Simulation summary

DFT-LDA gives a (100) slab of YZnAsO in P4/nmm (4.0 Å slab) an electron affinity of 3.52 eV.
PBE+D3(BJ) gives a (001) slab of ordered Sn0.5Ge0.5O2 in P21/c (4.9 Å slab) an electron affinity of 6.25 eV.
LAK predicts that a (11-20) slab of ordered In0.5Ga0.5Sb in P3m1 (9.1 Å slab) has an electron affinity of 3.73 eV.
HSE06 hybrid DFT gives the (10-10) surface of HgZnSe2 in P63mc (3.6 Å film) an ionization energy of 5.85 eV.
RPBE predicts that PtNiSi2 in Pmc21 has a density of states within about 0.4 eV of the Fermi energy of 0.250 states/eV per atom.
PBE+D3(BJ) gives S-site Cl (site 2 of 6) in TaMo3S6Se2 in Pm (sublattice concentration 1/12) an a-axis length of 5.572 Å, a b of 3.214 Å, a cell parameter along the c axis of 12.25 Å, an average distance from the dopant site to its 3 nearest neighbors of 2.487 Å and a relative change in volume per atom of 0.308 %.
AM05 predicts that a (11-20) slab of GaAl2P3 in P3m1 (5.8 Å slab) (remark: doubtful: it includes the strain energy of another functional's geometry) has a surface formation energy of 0.98 J m-2.
DFT (PBE) gives a neutral vacant Cd site in defect chalcopyrite CdGa2S4 (35-atom host supercell) a total spin magnetic moment of the cell of 2 μB and a largest atomic spin magnetic moment of 0.199 μB.
In experiments on GeSe (Pnma), the electron affinity is 4.27 eV (ionisation energy less the band gap). r2SCAN meta-GGA gives a sheet of alpha-GeSe in Pnma (2 layers) an electron affinity of 3.50 eV.
DFT (PBE) predicts that a (110) slab of FeCoPtNi in P4mm (5.5 Å slab) has an electron work function of 4.70 eV.
DFT (PBE) predicts that the (110) surface of In in Fm-3m (8.5 Å film) has a ⟨d_NN⟩ of 3.244 Å, a distance between the top and bottom atomic planes of the slab of 6.412 Å and a separation of the closest pair of atoms of 3.206 Å.
SCAN predicts that a (010) slab of NbVO5 in Cm (9.3 Å slab) has an electron affinity of 5.08 eV.
SevenNet-l3i5 (machine-learned potential) predicts that Mg2SnO2Se2 in Cm has an E_f of -1.37 eV per atom.
Measurements on undoped ZrSiO4 (phase not stated) find a band gap of 6.5 eV (approximate). DFT (PBEsol) gives a neutral vacant Si site in ZrSiO4 in F-43m (24-atom host supercell) a theoretical largest energy gap near the Fermi level of 2.815 eV and a theoretical gap between the highest occupied and lowest unoccupied levels of 0.000 eV.
DFT (PBEsol) predicts that a (11-20) slab of HfSiC2 in R3m (9.9 Å slab) has an electron affinity of 2.95 eV.
DFT (PBE) gives a neutral vacant Al site (site 1 of 2) in InAl2N3 in P63mc (36 atoms per supercell, pure elements as reference) (remark: doubtful: it includes the strain energy of another functional's geometry) a formation energy E_f of 8.32 eV.
PET-MAD-S 1.6 (machine-learned potential) predicts that a (11-20) slab of CaAl2Si2 in P-3m1 (4.1 Å slab) has a surface formation energy of 0.99 J m-2.
PET-OMAD-S (machine-learned potential) predicts that a (11-20) slab of In4NAs3 in R3m (6.1 Å slab) has a surface formation energy of 0.46 J m-2.
DFT (PBEsol) predicts that a (010) slab of AuCuSb in Pmm2 (14.7 Å slab) has a density of states within about 0.2 eV of the Fermi energy of 0.359 states/eV per atom.
DFT (PBEsol) predicts that a (001) slab of Mg2LaNi in Cmcm (8.2 Å slab) has a density of states within about 0.2 eV of the Fermi energy of 0.710 states/eV per atom.
DFT (PBE) gives a (100) slab of Re2RuPtSi2 in Pmn21 (3.9 Å slab) a density of states within about 0.2 eV of the Fermi energy of 0.767 states/eV per atom.
DFT (PBEsol) predicts that a neutral vacant Ni site (next to 4 Mn, 6 Ni and 2 Pt) in Mn2PtNi5 in P4/mmm (32-atom host supercell) has a total spin magnetic moment of the cell of 36.06 μB and a largest atomic spin magnetic moment of 3.170 μB.
DFT (PBEsol) gives TiSn3S4Te3Se in Cm a ρ of 5.186 g/cc, a ⟨d_NN⟩ of 2.589 Å, an a-axis length of 12.87 Å, a b of 7.548 Å, a cell parameter along the c axis of 7.920 Å and an angle between the a and c axes of the conventional cell of 124.2 degrees.
PET-OMAD-S+D3(BJ) (machine-learned potential) gives Bi2Sb4Te9 in P-3m1 a K_0 of 46 GPa.
DFT (PBE) predicts that CuAl6 in C2/m has an a-axis length of 8.947 Å, a b of 4.000 Å, a cell parameter along the c axis of 6.211 Å, a ρ of 3.397 g/cc, a ⟨d_NN⟩ of 2.757 Å and an angle between the a and c axes of the conventional cell of 97.44 degrees.
DFT (PBEsol) predicts that YLuTa2O8 in P2 has an a-axis length of 5.065 Å, a b of 5.379 Å and a cell parameter along the c axis of 5.244 Å.
HSE06@PBE predicts that a sheet of ordered InSe0.5S0.5 in Cm (1L) (remark: doubtful) has an electron affinity of 4.09 eV.
In the lab, CsCl (Pm-3m) shows an ionisation energy of 7.71 eV (photoelectric threshold). r2SCAN meta-GGA gives a (110) slab of B2 CsCl (5.7 Å slab) an ionization energy of 5.74 eV.
DFT (PBE) predicts that Al3Ga3As4P2 in Cm (remark: doubtful: it includes the strain energy of another functional's geometry) has an E_f of -0.44 eV per atom.
DFT (PBEsol) predicts that Hf3ZrTi2N6 in P-1 has a density of states within about 0.4 eV of the Fermi energy of 0.363 states/eV per atom.
DFT (PBE) predicts that the (100) surface of In5P3As2 in I-4m2 (6.4 Å film) has a surface formation energy of 0.56 J m-2.
DFT (PBE) predicts that a neutral O vacancy in a sheet of LiOH (24-atom cell) (remark: doubtful) has an ionization energy of 4.93 eV.